Lu₄Te₃S₃ in Pm / PET-MAD-S 1.6 (machine-learned potential) / volume 28.7 Å³ per atom
Ga5AlN2As4 in P3m1 / HISS / volume 18.4 Å³ per atom
Li₂Ga in Cmcm, under uniaxial strain of -1% in the [010] direction / DFT-LDA / volume 14.2 Å³ per atom [experimental value: unstrained Li2Ga (Cmcm): volume = 15.83 Å³/atom (diffraction)]
Li₂SrS₂ in P3̄m1 / PET-OMat-S (machine-learned potential) / volume 20.6 Å³ per atom
Mg₃ZnS₂Te₂ in C2 / GGA-PBEsol / volume 26.3 Å³ per atom
Ti2Ag3 in C2/m / SOGGA / volume 16.3 Å³ per atom
TiZnAl in P6̄m2 / optPBE-vdW / volume 15.8 Å³ per atom
CaRh₂O₆ in P3̄1m / MACE-MPA-0 (machine-learned potential) / volume 13.2 Å³ per atom
SrGa₂O₄ in P2₁ / GGA-PBEsol / volume 14.3 Å³ per atom [experimental value: SrGa2O4 (P21/c): volume = 14.42 Å³/atom (diffraction)]
RuCuP in F-43m / DFT-LDA / volume 13.0 Å³ per atom
FePtNi₁₀ in C2/m / r²SCAN / volume 11.1 Å³ per atom
TaRe2S5Se in P3m1 / rVV10 / volume 19.3 Å³ per atom
Sr₂CdSb₂ in Cmc2₁ / HSE / volume 34.1 Å³ per atom
Sr₂LuFeO₆ in Fm3̄m / GGA-PBEsol (remark: not the ground state) / volume 12.4 Å³ per atom
rock-salt ZnTe in Fm-3m / r²SCAN / volume 23.5 Å³ per atom [experimental value: ZnTe (F-43m): volume = 28.08 Å³/atom (diffraction)]
Ta2AlW6Ti3 in Imm2 / MACE-MPA-0 (machine-learned potential) / volume 16.4 Å³ per atom